DFT results

formula & space group & functional & energy of formation [eV per atom] & measured \\
\hline
LiScZn$_{2}$Si$_{2}$ (lithium scandium zinc silicide) & P$\bar{3}$m1 & r2SCAN & -0.39 & - \\
ordered Sr$_{0.25}$Ca$_{0.75}$N & Cm & r2SCAN & -0.81 & - \\
K$_{2}$MnTe$_{2}$ (potassium manganese telluride) & Ibam & r²SCAN+rVV10 & -1.07 & - \\
LiPd intermetallic & I4$_{1}$/amd & r2SCAN & -0.33 & - \\
MgO (magnesium oxide) & Fm$\bar{3}$m & r2SCAN & -2.96 & formation enthalpy -602 kJ/mol (298 K) \\
AsK2O4Rb & I-42m & r2SCAN & -1.84 & - \\
Bi$_{2}$SeI & R$\bar{3}$m & rev-vdW-DF2 & -0.30 & - \\
Li7F & P4/nmm & r²SCAN+rVV10 & -0.75 & - \\
BiTeBr & P3m1 & vdW-DF3-opt2 & -0.48 & formation enthalpy -127.2 kJ/mol (298 K, from decomposition vapour pressure data) \\
Li$_{5}$RuRhSi$_{3}$ (lithium ruthenium rhodium silicide) & I$\bar{4}$m2 & PBE & -0.35 & - \\
K$_{2}$GeP$_{2}$ & Ibam & r²SCAN+rVV10 & -0.49 & - \\
MgZrGe (magnesium zirconium germanide) & Pnma & r2SCAN & -0.56 & - \\